Relaxed structures from a DFT study of Sr on Ga's site in Ga2O3 (R-3c)

They can include metastable forms and reference structures, such as a clean host or a free molecule. Learned potentials proposed many of the starting structures, and made any amorphous part.

A periodic cell (Ga75O114Sr, charge +1), relaxed in r2SCAN:
190
Lattice="7.4783 10.0743 4.4812 12.4638 -1.4392 -4.4812 -4.9855 11.5135 -4.4812" pbc="T T T"
O 8.39 8.217 -7.857
O 8.641 11.764 -7.881
O 4.894 10.449 -7.848
Sr 7.219 10.089 -7.505
Ga 7.511 7.204 -6.39
Ga 9.946 11.49 -6.418
Ga 4.968 11.551 -6.092
O 9.226 4.427 -5.599
O 11.488 5.741 -5.612
O 6.493 5.766 -5.611
O 4.215 7.038 -5.588
O 9.241 7.032 -5.579
O 1.741 8.691 -5.567
O 11.722 8.753 -5.6
O 9.021 10.063 -5.574
O 1.745 11.356 -5.615
O 11.709 11.375 -5.607
O 4.157 13.109 -5.608
O 9.232 13.089 -5.588
O 6.481 14.369 -5.617
O 11.492 14.404 -5.6
O 9.196 15.676 -5.61
O 6.681 8.697 -5.543
O 3.984 10.038 -5.515
O 6.692 11.429 -5.517
Ga 12.478 4.336 -4.789
Ga 7.489 4.358 -4.797
Ga 0.004 8.593 -4.76
Ga 9.977 8.639 -4.784
Ga 12.451 12.95 -4.799
Ga 9.89 17.224 -4.784
Ga 4.991 8.576 -4.721
Ga 2.442 12.945 -4.749
Ga 7.498 12.969 -4.748
Ga 7.495 10.047 -4.281
Ga 12.298 18.577 -4.307
Ga 12.497 1.53 -4.184
Ga 4.983 5.729 -4.183
Ga 9.987 5.754 -4.192
Ga -2.432 10.044 -4.189
Ga 12.454 10.07 -4.199
Ga 4.975 14.403 -4.186
Ga 9.977 14.368 -4.192
Ga 2.503 10.057 -4.116
O 10.734 1.267 -3.389
O 8.244 2.958 -3.379
O 13.245 3.066 -3.368
O 5.988 4.29 -3.38
O 10.956 4.304 -3.377
O 3.253 5.612 -3.36
O 8.241 5.604 -3.366
O 13.223 5.64 -3.37
O 0.773 7.303 -3.361
O 10.736 7.318 -3.363
O -1.471 8.593 -3.364
O 8.464 8.623 -3.359
O 13.447 8.646 -3.355
O 0.761 9.94 -3.36
O -1.726 11.633 -3.366
O 3.264 11.642 -3.356
O 8.224 11.628 -3.354
O 13.213 11.637 -3.374
O 0.991 12.945 -3.366
O 10.95 12.931 -3.364
O -1.635 14.3 -3.355
O 3.243 14.258 -3.361
O 8.235 14.252 -3.359
O 13.202 14.259 -3.374
O 10.728 15.935 -3.37
O 5.74 15.953 -3.37
O 8.433 17.243 -3.367
O 13.404 17.332 -3.358
O 10.658 18.507 -3.362
O 8.555 -0.329 -3.337
O 5.73 7.282 -3.322
O 3.48 8.614 -3.329
O 5.76 9.927 -3.343
O 10.744 9.932 -3.343
O 5.944 12.967 -3.349
O 15.687 15.853 -3.338
Ga 9.99 2.85 -2.575
Ga -2.507 7.191 -2.552
Ga 14.943 11.509 -2.617
Ga 4.994 2.868 -2.533
Ga 14.982 2.86 -2.544
Ga 2.5 7.178 -2.523
Ga 7.487 7.191 -2.545
Ga 12.461 7.192 -2.544
Ga -0.006 11.512 -2.533
Ga 5.011 11.498 -2.533
Ga 9.958 11.492 -2.55
Ga 2.508 15.835 -2.536
Ga 7.464 15.809 -2.535
Ga 12.476 15.837 -2.534
Ga 9.875 19.997 -2.428
Ga 2.52 4.326 -1.96
Ga 7.487 4.314 -1.952
Ga 12.452 4.307 -1.961
Ga 9.973 8.623 -1.962
Ga 14.928 8.628 -1.976
Ga 12.437 12.955 -1.972
Ga 17.466 12.98 -1.984
Ga 0.007 17.263 -1.967
Ga 4.992 17.251 -1.965
Ga 4.98 -0.017 -1.936
Ga 0.004 8.621 -1.942
Ga 5.001 8.63 -1.931
Ga 7.488 12.934 -1.949
Ga 2.505 12.951 -1.944
Ga 9.972 17.19 -1.944
O 1.529 2.902 -1.18
O 16.627 5.874 -1.176
O 16.685 8.516 -1.201
O 14.2 12.863 -1.176
O 4.247 18.811 -1.173
O 4.249 1.564 -1.135
O 6.502 2.876 -1.127
O -0.747 4.173 -1.127
O 4.254 4.192 -1.142
O 9.221 4.173 -1.144
O 1.75 5.885 -1.127
O 6.729 5.88 -1.122
O 11.705 5.873 -1.134
O 4.013 7.198 -1.104
O 8.993 7.188 -1.128
O 13.968 7.193 -1.124
O 1.736 8.502 -1.125
O 6.732 8.496 -1.107
O 11.711 8.496 -1.119
O 4.238 10.2 -1.113
O 9.232 10.19 -1.113
O 14.223 10.213 -1.097
O 1.522 11.514 -1.125
O 6.504 11.508 -1.11
O 11.502 11.502 -1.116
O 16.435 11.543 -1.129
O 4.239 12.815 -1.113
O 9.223 12.801 -1.122
O 1.734 14.517 -1.124
O 6.723 14.498 -1.118
O 11.709 14.513 -1.123
O 4.004 15.818 -1.138
O 8.984 15.791 -1.129
O 6.724 17.113 -1.125
O 1.732 17.152 -1.119
O 6.514 20.118 -1.118
Ga 17.487 10.158 -0.546
Ga 2.522 1.481 -0.292
Ga 9.969 5.747 -0.313
Ga 4.991 5.756 -0.306
Ga 2.491 10.068 -0.315
Ga 7.496 10.067 -0.321
Ga 12.458 10.054 -0.293
Ga 4.99 14.39 -0.318
Ga 9.976 14.368 -0.3
Ga 2.537 18.669 -0.272
Ga 14.873 11.633 0.16
Ga 5.021 2.903 0.293
Ga 2.495 7.186 0.293
Ga 7.489 7.182 0.283
Ga 12.449 7.178 0.281
Ga 4.995 11.511 0.274
Ga 9.989 11.502 0.287
Ga 2.476 15.793 0.285
Ga 7.486 15.82 0.289
O 5.771 4.471 1.114
O 8.465 5.743 1.099
O 3.489 5.755 1.111
O 5.762 7.088 1.142
O 10.73 7.052 1.101
O 13.213 8.739 1.13
O 3.236 8.768 1.095
O 8.241 8.752 1.129
O 5.983 10.076 1.125
O 10.962 10.062 1.136
O 3.257 11.383 1.113
O 8.248 11.368 1.12
O 13.262 11.364 1.118
O 10.75 13.069 1.105
O 3.491 14.364 1.096
O 8.472 14.392 1.098
O 5.744 15.686 1.109
O 5.759 13.046 1.166
Ga 4.968 8.652 1.882
Ga 7.529 12.957 1.925
Ga 9.983 8.603 1.952
Ga 7.521 10.037 2.485
O 9.21 9.938 3.408
O 6.795 11.564 3.435
O 6.494 8.705 3.498

A periodic cell (Ga75O114Sr, charge +3), relaxed in r2SCAN:
190
Lattice="7.4783 10.0743 4.4812 12.4638 -1.4392 -4.4812 -4.9855 11.5135 -4.4812" pbc="T T T"
O 4.811 10.543 -7.866
O 8.652 11.73 -7.925
Sr 7.107 10.121 -7.607
O 8.868 8.747 -7.153
Ga 10.052 11.584 -6.588
Ga 7.493 7.203 -6.246
Ga 4.992 11.561 -6.079
O 9.124 9.714 -6.032
O 9.208 4.445 -5.605
O 6.486 5.758 -5.585
O 11.492 5.76 -5.597
O 4.221 7.047 -5.608
O 1.756 8.701 -5.571
O 11.744 8.756 -5.601
O 1.747 11.373 -5.597
O 11.696 11.388 -5.614
O 4.182 13.116 -5.593
O 9.249 13.052 -5.616
O 6.497 14.373 -5.6
O 11.489 14.412 -5.603
O 9.202 15.677 -5.604
O 9.234 6.978 -5.491
O 6.664 8.737 -5.52
O 3.99 10.058 -5.522
O 6.739 11.385 -5.529
Ga 7.486 4.338 -4.766
Ga 12.483 4.348 -4.785
Ga 0.031 8.602 -4.758
Ga 7.524 12.956 -4.771
Ga 12.462 12.967 -4.798
Ga 9.894 17.239 -4.788
Ga 10.051 8.542 -4.717
Ga 4.944 8.574 -4.716
Ga 2.461 12.965 -4.741
Ga 12.282 18.61 -4.321
Ga 12.506 1.548 -4.186
Ga 4.98 5.73 -4.169
Ga 7.371 10.028 -4.183
Ga -2.301 10.143 -4.19
Ga 12.454 10.088 -4.2
Ga 5.002 14.418 -4.169
Ga 9.989 14.382 -4.193
Ga 9.978 5.718 -4.145
Ga 2.51 10.088 -4.117
O -1.584 11.744 -3.456
O 8.466 -0.275 -3.352
O 10.763 1.278 -3.362
O 8.251 2.97 -3.366
O 13.25 3.077 -3.365
O 5.991 4.302 -3.37
O 10.963 4.298 -3.36
O 3.247 5.637 -3.371
O 13.218 5.648 -3.357
O 0.77 7.317 -3.361
O -1.461 8.629 -3.36
O 8.46 8.643 -3.402
O 13.435 8.665 -3.353
O 0.778 9.95 -3.358
O 10.702 9.94 -3.411
O 8.256 11.572 -3.437
O 13.205 11.666 -3.383
O 1.015 12.986 -3.355
O 5.967 12.957 -3.352
O 10.96 12.95 -3.368
O 8.242 14.242 -3.365
O 13.228 14.311 -3.361
O -1.638 14.362 -3.391
O 10.75 15.961 -3.384
O 8.436 17.252 -3.369
O 10.663 18.527 -3.366
O 8.233 5.605 -3.335
O 5.73 7.298 -3.324
O 10.734 7.307 -3.319
O 3.472 8.629 -3.332
O 5.7 9.947 -3.311
O 3.264 11.668 -3.345
O 3.272 14.285 -3.342
O 5.732 15.977 -3.345
O 15.689 16.113 -3.322
O 13.482 17.432 -3.329
Ga 9.995 2.848 -2.553
Ga 9.958 11.507 -2.56
Ga 14.933 11.545 -2.612
Ga 4.995 2.885 -2.548
Ga 14.979 2.908 -2.548
Ga -2.48 7.234 -2.512
Ga 2.497 7.196 -2.53
Ga 7.481 7.197 -2.53
Ga 12.476 7.204 -2.52
Ga 0.056 11.53 -2.523
Ga 4.987 11.538 -2.503
Ga 2.509 15.844 -2.532
Ga 7.462 15.821 -2.538
Ga 12.483 15.869 -2.522
Ga 9.867 20.016 -2.425
Ga 2.53 4.357 -1.981
Ga 14.918 8.654 -1.975
Ga 7.47 12.968 -1.953
Ga 12.435 12.972 -1.964
Ga 17.474 13.008 -1.971
Ga 9.967 17.2 -1.957
Ga -0.013 17.267 -1.99
Ga 5.002 0.013 -1.947
Ga 7.497 4.324 -1.927
Ga 12.45 4.32 -1.947
Ga 0.023 8.629 -1.944
Ga 4.989 8.648 -1.917
Ga 9.974 8.638 -1.929
Ga 2.51 12.99 -1.935
Ga 4.986 17.313 -1.921
O 4.267 1.603 -1.169
O 1.527 2.935 -1.201
O 4.259 4.215 -1.157
O 16.653 5.895 -1.181
O 16.706 8.511 -1.222
O 9.208 12.806 -1.15
O 14.195 12.863 -1.165
O 6.515 2.892 -1.117
O -0.743 4.191 -1.125
O 9.23 4.187 -1.119
O 1.751 5.904 -1.129
O 6.736 5.902 -1.103
O 11.706 5.889 -1.106
O 4.015 7.216 -1.101
O 8.99 7.206 -1.114
O 13.973 7.212 -1.12
O 1.745 8.518 -1.126
O 6.736 8.522 -1.112
O 11.707 8.514 -1.111
O 4.235 10.225 -1.091
O 9.222 10.201 -1.124
O 14.221 10.231 -1.109
O 1.525 11.544 -1.118
O 6.507 11.532 -1.112
O 11.49 11.504 -1.139
O 16.441 11.564 -1.126
O 4.238 12.851 -1.098
O 6.707 14.526 -1.117
O 11.705 14.529 -1.126
O 1.744 14.55 -1.113
O 8.975 15.805 -1.144
O 3.988 15.893 -1.08
O 1.698 17.147 -1.114
O 6.721 17.143 -1.117
O 6.538 20.132 -1.135
O 4.215 18.902 -1.015
Ga 17.488 10.172 -0.59
Ga 2.532 1.528 -0.375
Ga 4.99 5.772 -0.32
Ga 9.968 5.759 -0.285
Ga 2.483 10.089 -0.313
Ga 7.489 10.093 -0.32
Ga 12.466 10.074 -0.296
Ga 4.979 14.43 -0.303
Ga 9.967 14.38 -0.319
Ga 2.448 18.646 -0.345
Ga 14.897 11.619 0.18
Ga 5.04 2.922 0.278
Ga 2.476 7.202 0.279
Ga 7.488 7.205 0.289
Ga 12.443 7.192 0.301
Ga 4.988 11.539 0.29
Ga 9.988 11.521 0.271
Ga 7.477 15.84 0.287
Ga 2.492 15.863 0.317
O 5.774 4.497 1.109
O 3.492 5.789 1.108
O 10.71 7.081 1.147
O 3.202 8.789 1.087
O 13.206 8.754 1.129
O 5.982 10.089 1.14
O 10.961 10.094 1.132
O 3.252 11.413 1.125
O 8.247 11.386 1.118
O 13.266 11.374 1.111
O 10.745 13.09 1.083
O 3.482 14.427 1.117
O 8.47 14.414 1.08
O 5.733 15.727 1.119
O 8.466 5.791 1.158
O 5.771 7.122 1.162
O 8.244 8.767 1.154
O 5.753 13.073 1.176
Ga 4.921 8.668 1.821
Ga 7.531 12.989 1.909
Ga 9.992 8.658 1.956
Ga 7.528 10.062 2.479
O 9.226 9.958 3.426
O 6.803 11.575 3.446
O 6.584 8.771 3.621

A periodic cell (Ga75O114Sr, atomic moments summing to 0.9 μB), relaxed in r2SCAN:
190
Lattice="7.4783 10.0743 4.4812 12.4638 -1.4392 -4.4812 -4.9855 11.5135 -4.4812" pbc="T T T"
O 8.454 7.995 -7.876
O 5.355 10.231 -7.869
O 8.657 11.852 -7.861
Sr 7.515 9.994 -7.449
Ga 4.963 11.514 -6.403
Ga 9.975 11.548 -6.393
Ga 7.46 7.148 -6.3
O 9.222 4.44 -5.585
O 6.483 5.715 -5.583
O 11.499 5.775 -5.595
O 9.233 7.048 -5.558
O 4.228 7.064 -5.604
O 1.741 8.766 -5.609
O 11.721 8.768 -5.596
O 3.972 10.079 -5.574
O 1.709 11.389 -5.585
O 6.674 11.427 -5.551
O 11.719 11.393 -5.597
O 4.219 13.098 -5.595
O 9.229 13.124 -5.573
O 6.496 14.408 -5.599
O 11.496 14.42 -5.585
O 9.216 15.716 -5.609
O 6.709 8.684 -5.519
O 9.067 10.101 -5.532
Ga 7.486 4.305 -4.751
Ga 12.477 4.355 -4.77
Ga 0.041 8.607 -4.781
Ga 4.976 8.633 -4.757
Ga 9.991 8.65 -4.75
Ga 2.489 12.948 -4.778
Ga 7.469 12.96 -4.772
Ga 12.456 12.965 -4.778
Ga 9.937 17.272 -4.781
Ga 7.482 10.083 -4.282
Ga 12.45 1.532 -4.195
Ga 4.978 5.752 -4.178
Ga 9.966 5.767 -4.156
Ga -2.361 10.028 -4.248
Ga 2.495 10.085 -4.183
Ga 12.469 10.089 -4.184
Ga 4.984 14.394 -4.191
Ga 9.968 14.401 -4.186
Ga 12.376 18.674 -4.196
O 10.725 1.319 -3.355
O 8.225 3.027 -3.354
O 13.231 3.083 -3.365
O 10.946 4.327 -3.359
O 3.245 5.635 -3.364
O 8.224 5.64 -3.35
O 13.218 5.66 -3.367
O 0.777 7.32 -3.368
O -1.452 8.595 -3.368
O 3.472 8.641 -3.357
O 13.442 8.647 -3.363
O 5.752 9.941 -3.354
O 0.758 9.955 -3.366
O -1.755 11.623 -3.352
O 8.225 11.649 -3.356
O 3.257 11.651 -3.355
O 13.224 11.663 -3.363
O 0.994 12.954 -3.358
O 10.956 12.961 -3.357
O 3.249 14.267 -3.361
O 8.232 14.271 -3.358
O 13.23 14.276 -3.361
O 5.737 15.963 -3.362
O 10.727 15.968 -3.365
O 8.438 17.266 -3.369
O 13.466 17.285 -3.354
O 10.659 18.566 -3.365
O 8.347 0.082 -3.332
O 5.962 4.319 -3.35
O 5.723 7.306 -3.329
O 10.729 7.335 -3.349
O 8.462 8.655 -3.348
O 10.757 9.951 -3.324
O 5.957 12.978 -3.335
O -1.618 14.318 -3.327
O 15.74 15.873 -3.278
Ga 2.507 15.834 -2.558
Ga 4.967 2.895 -2.526
Ga 9.967 2.881 -2.531
Ga 14.967 2.881 -2.545
Ga -2.435 7.19 -2.492
Ga 2.502 7.205 -2.534
Ga 7.473 7.222 -2.541
Ga 12.46 7.212 -2.53
Ga -0.005 11.524 -2.531
Ga 5.001 11.511 -2.546
Ga 9.959 11.516 -2.547
Ga 14.95 11.513 -2.527
Ga 7.477 15.828 -2.537
Ga 12.458 15.839 -2.537
Ga 9.961 20.173 -2.54
Ga 4.976 0.015 -1.953
Ga 2.502 4.346 -1.963
Ga 14.927 8.648 -1.963
Ga 0.021 8.653 -1.951
Ga 2.503 12.951 -1.951
Ga 7.476 12.954 -1.953
Ga -0.009 17.279 -1.961
Ga 5.002 17.252 -1.972
Ga 9.968 17.271 -1.952
Ga 7.47 4.333 -1.937
Ga 12.464 4.33 -1.947
Ga 4.991 8.649 -1.946
Ga 9.961 8.649 -1.941
Ga 17.453 12.95 -1.94
Ga 12.454 12.955 -1.946
O 1.521 2.92 -1.181
O 16.654 8.505 -1.182
O 4.238 18.816 -1.19
O 4.224 1.577 -1.114
O 6.497 2.884 -1.114
O -0.749 4.213 -1.118
O 4.235 4.208 -1.13
O 9.209 4.198 -1.121
O 1.744 5.908 -1.125
O 6.719 5.902 -1.109
O 11.703 5.892 -1.128
O 16.687 5.896 -1.118
O 4.008 7.212 -1.113
O 8.985 7.209 -1.114
O 13.961 7.207 -1.125
O 1.744 8.521 -1.13
O 6.72 8.514 -1.105
O 11.696 8.511 -1.11
O 4.235 10.215 -1.117
O 9.212 10.214 -1.106
O 14.177 10.216 -1.134
O 1.515 11.523 -1.121
O 6.494 11.525 -1.108
O 11.476 11.518 -1.115
O 16.454 11.524 -1.122
O 4.231 12.834 -1.11
O 9.209 12.825 -1.121
O 14.193 12.831 -1.116
O 1.735 14.528 -1.127
O 6.724 14.525 -1.117
O 11.702 14.525 -1.126
O 4.002 15.835 -1.119
O 8.993 15.834 -1.13
O 1.736 17.131 -1.116
O 6.727 17.134 -1.125
O 6.513 20.127 -1.141
Ga 2.474 18.686 -0.386
Ga 2.506 1.512 -0.281
Ga 4.981 5.774 -0.3
Ga 9.97 5.766 -0.308
Ga 2.496 10.085 -0.303
Ga 7.475 10.087 -0.305
Ga 12.451 10.077 -0.297
Ga 17.382 10.074 -0.29
Ga 4.996 14.397 -0.293
Ga 9.965 14.394 -0.305
Ga 5.032 2.902 0.298
Ga 2.489 7.208 0.29
Ga 7.475 7.203 0.289
Ga 12.463 7.203 0.293
Ga 4.982 11.526 0.293
Ga 9.971 11.525 0.29
Ga 14.905 11.547 0.3
Ga 2.479 15.784 0.258
Ga 7.483 15.834 0.288
O 5.765 4.484 1.116
O 3.481 5.775 1.119
O 8.457 5.761 1.11
O 10.73 7.064 1.1
O 3.235 8.773 1.101
O 8.222 8.776 1.134
O 13.202 8.778 1.119
O 5.967 10.087 1.131
O 10.921 10.079 1.145
O 3.242 11.4 1.108
O 8.234 11.389 1.134
O 13.174 11.401 1.121
O 5.75 13.081 1.143
O 10.726 13.095 1.107
O 3.475 14.397 1.124
O 8.458 14.407 1.101
O 5.75 15.698 1.127
O 5.75 7.1 1.154
Ga 9.959 8.618 1.921
Ga 4.955 8.667 1.937
Ga 7.499 12.971 1.948
Ga 7.477 10.1 2.513
O 6.521 8.692 3.448
O 6.726 11.627 3.434
O 9.168 9.941 3.469

A periodic cell (Ga31O48Sr, charge +3), relaxed in HSE06 with forces of up to 0.23 eV/Å left:
80
Lattice="-4.9855 -8.6352 0 -9.971 0 0 -4.9855 -2.8784 -8.9624" pbc="T T T"
Ga -14.972 -8.467 -8.769
Ga -7.647 -4.399 -8.809
Ga -9.94 -8.532 -8.65
Ga -12.283 -4.24 -8.648
O -12.631 -11.015 -7.879
O -8.774 -9.836 -7.935
O -9.13 -7.011 -7.864
O -11.439 -5.776 -7.851
O -11.563 -2.646 -7.917
O -13.919 -10.345 -7.815
O -11.678 -8.748 -7.836
O -16.539 -8.633 -7.834
O -14.208 -6.925 -7.82
O -6.429 -5.574 -7.811
O -9.241 -4.485 -7.847
Sr -5.348 -2.825 -7.588
O -13.574 -4.201 -7.136
Ga -12.443 -7.196 -7.037
Ga -7.414 -7.126 -7.005
Ga -10.022 -3.014 -6.894
Ga -17.368 -9.995 -6.595
Ga -9.959 -5.839 -6.43
Ga -14.937 -5.759 -6.233
Ga -12.481 -10.022 -6.086
O -13.311 -3.26 -6.056
O -15.743 -10.237 -5.591
O -13.316 -8.505 -5.591
O -8.194 -8.547 -5.611
O -15.951 -7.19 -5.558
O -10.951 -7.25 -5.599
O -8.24 -5.924 -5.583
O -10.696 -4.27 -5.567
O -10.754 -10.212 -5.529
O -13.201 -6.003 -5.513
O -5.822 -4.245 -5.489
O -8.482 -2.895 -5.505
Ga -15.027 -8.66 -4.762
Ga -9.931 -8.654 -4.816
Ga -12.417 -4.433 -4.759
Ga -7.54 -4.386 -4.718
Ga -12.489 -7.235 -4.15
Ga -7.487 -7.212 -4.186
Ga -5.152 -2.93 -4.195
Ga -9.977 -2.88 -4.129
O -4.274 -1.373 -3.486
O -9.223 -7.346 -3.369
O -11.723 -5.636 -3.356
O -4.014 -4.282 -3.448
O -11.733 -2.984 -3.387
O -6.509 -8.652 -3.338
O -11.526 -8.638 -3.317
O -14.232 -7.336 -3.325
O -6.76 -5.679 -3.257
O -9.012 -4.326 -3.309
O -6.805 -3.004 -3.283
O -9.245 -1.317 -3.302
Ga -2.6 -1.421 -2.686
Ga -10 -5.778 -2.612
Ga -4.969 -5.722 -2.57
Ga -7.511 -1.416 -2.477
Ga -14.938 -8.631 -1.974
Ga -10.025 -8.605 -1.973
Ga -12.488 -4.286 -1.999
Ga -7.494 -4.249 -1.909
O -8.252 -8.758 -1.242
O -13.453 -5.691 -1.209
O -10.757 -4.379 -1.166
O -3.277 -2.722 -1.196
O -10.705 -6.997 -1.143
O -8.499 -5.69 -1.066
O -5.747 -4.452 -1.131
O -5.945 -1.435 -1.136
O -13.232 -8.757 -1.033
O -5.686 -7.132 -1.008
O -8.263 -2.685 -1
O -10.889 -1.287 -0.861
Ga -7.453 -7.105 -0.598
Ga -12.456 -7.114 -0.391
Ga -10.031 -2.89 -0.344
Ga -5.014 -2.899 -0.309

A periodic cell (Ga31O48Sr, charge +1), relaxed in HSE06 with forces of up to 0.15 eV/Å left:
80
Lattice="-4.9855 -8.6352 0 -9.971 0 0 -4.9855 -2.8784 -8.9624" pbc="T T T"
Ga -15.016 -8.505 -8.804
Ga -7.638 -4.431 -8.782
Ga -12.414 -4.329 -8.656
Ga -9.941 -8.542 -8.648
O -12.558 -11.114 -7.854
O -8.797 -9.806 -7.875
O -13.837 -10.406 -7.8
O -11.689 -8.787 -7.846
O -16.568 -8.716 -7.822
O -14.19 -7.177 -7.825
O -9.164 -7.019 -7.839
O -11.458 -5.797 -7.849
O -6.523 -5.68 -7.838
O -14.045 -4.726 -7.843
O -9.269 -4.482 -7.836
O -11.705 -2.756 -7.818
Sr -5.247 -2.848 -7.491
Ga -12.46 -7.218 -7.055
Ga -7.427 -7.187 -7.015
Ga -10.067 -3.002 -6.908
Ga -17.474 -10.074 -6.409
Ga -9.96 -5.816 -6.418
Ga -14.917 -5.74 -6.376
Ga -12.481 -10.008 -6.096
O -15.705 -10.21 -5.596
O -13.283 -8.473 -5.568
O -8.207 -8.483 -5.577
O -15.933 -7.163 -5.588
O -10.962 -7.22 -5.596
O -13.193 -5.91 -5.575
O -8.239 -5.887 -5.575
O -10.717 -4.236 -5.562
O -13.4 -2.863 -5.56
O -10.766 -10.139 -5.511
O -5.781 -4.249 -5.531
O -8.473 -2.876 -5.505
Ga -15.012 -8.616 -4.774
Ga -9.949 -8.607 -4.762
Ga -12.475 -4.303 -4.802
Ga -7.478 -4.34 -4.748
Ga -4.978 -2.881 -4.293
Ga -12.477 -7.164 -4.166
Ga -7.482 -7.174 -4.197
Ga -9.961 -2.856 -4.121
O -6.492 -8.614 -3.352
O -9.22 -7.302 -3.363
O -11.701 -5.595 -3.367
O -8.984 -4.316 -3.354
O -3.986 -4.288 -3.387
O -6.702 -3 -3.355
O -4.266 -1.285 -3.385
O -11.522 -8.592 -3.308
O -14.211 -7.306 -3.341
O -6.723 -5.663 -3.275
O -11.68 -2.948 -3.31
O -9.213 -1.285 -3.324
Ga -9.981 -5.74 -2.609
Ga -4.937 -5.711 -2.56
Ga -2.546 -1.391 -2.619
Ga -7.463 -1.444 -2.516
Ga -14.919 -8.636 -1.97
Ga -10.01 -8.617 -1.962
Ga -12.461 -4.277 -1.983
Ga -7.46 -4.279 -1.976
O -8.251 -8.736 -1.209
O -13.424 -5.702 -1.175
O -10.721 -4.362 -1.153
O -8.222 -2.751 -1.167
O -3.309 -2.729 -1.171
O -10.711 -7.029 -1.095
O -8.486 -5.724 -1.128
O -5.74 -4.466 -1.119
O -5.969 -1.425 -1.111
O -13.236 -8.748 -1.044
O -5.673 -7.13 -1.021
O -10.953 -1.323 -0.953
Ga -7.437 -7.105 -0.553
Ga -12.458 -7.137 -0.29
Ga -5.039 -2.891 -0.303
Ga -9.934 -2.838 -0.276

A periodic cell (Ga31O48Sr, net moment 1 μB), relaxed in HSE06 with forces of up to 0.26 eV/Å left:
80
Lattice="-4.9855 -8.6352 0 -9.971 0 0 -4.9855 -2.8784 -8.9624" pbc="T T T"
Ga -14.972 -8.64 -8.724
Ga -9.974 -8.558 -8.683
Ga -12.334 -4.373 -8.738
Ga -7.556 -4.342 -8.68
O -8.788 -9.747 -7.873
O -9.182 -7.006 -7.855
O -11.433 -5.802 -7.854
O -13.978 -4.994 -7.887
O -9.275 -4.429 -7.857
O -7.103 -2.72 -7.878
O -14.071 -9.989 -7.812
O -11.687 -8.757 -7.829
O -16.593 -8.684 -7.819
O -14.137 -7.086 -7.772
O -6.465 -5.729 -7.838
O -11.739 -2.771 -7.841
Sr -4.934 -2.985 -7.464
Ga -12.387 -7.207 -6.964
Ga -7.462 -7.184 -7.03
Ga -9.989 -2.846 -7.02
Ga -12.482 -10.083 -6.41
Ga -17.448 -10.039 -6.401
Ga -9.95 -5.736 -6.43
Ga -14.977 -5.807 -6.294
O -15.723 -10.203 -5.58
O -10.78 -10.164 -5.56
O -13.215 -8.507 -5.577
O -8.224 -8.475 -5.574
O -15.938 -7.224 -5.56
O -10.931 -7.179 -5.584
O -13.206 -5.91 -5.555
O -8.219 -5.881 -5.609
O -10.729 -4.191 -5.6
O -8.492 -2.875 -5.576
O -5.757 -4.277 -5.529
O -13.362 -2.856 -5.542
Ga -14.948 -8.655 -4.772
Ga -9.978 -8.645 -4.796
Ga -12.452 -4.307 -4.778
Ga -7.485 -4.318 -4.781
Ga -4.982 -2.876 -4.31
Ga -12.466 -7.188 -4.158
Ga -7.487 -7.206 -4.174
Ga -9.971 -2.883 -4.189
O -9.232 -7.32 -3.375
O -11.694 -5.61 -3.372
O -8.992 -4.335 -3.378
O -3.996 -4.294 -3.38
O -6.708 -3.033 -3.389
O -4.26 -1.307 -3.389
O -11.523 -8.623 -3.314
O -6.493 -8.64 -3.343
O -14.203 -7.326 -3.338
O -6.722 -5.668 -3.313
O -11.67 -2.976 -3.299
O -9.222 -1.305 -3.345
Ga -9.97 -5.762 -2.571
Ga -4.958 -5.733 -2.55
Ga -7.478 -1.488 -2.589
Ga -2.542 -1.413 -2.569
Ga -14.957 -8.616 -1.961
Ga -10.002 -8.63 -1.982
Ga -12.464 -4.298 -1.986
Ga -7.461 -4.348 -1.979
O -8.28 -8.767 -1.193
O -13.43 -5.721 -1.192
O -8.227 -2.784 -1.212
O -5.963 -1.468 -1.153
O -10.755 -7.064 -1.137
O -8.47 -5.759 -1.121
O -10.719 -4.448 -1.137
O -5.727 -4.448 -1.13
O -3.236 -2.734 -1.128
O -13.275 -8.783 -1.004
O -5.732 -7.1 -1.038
O -10.925 -1.373 -1.024
Ga -9.994 -2.887 -0.421
Ga -7.527 -7.21 -0.298
Ga -12.471 -7.145 -0.296
Ga -4.962 -2.89 -0.31
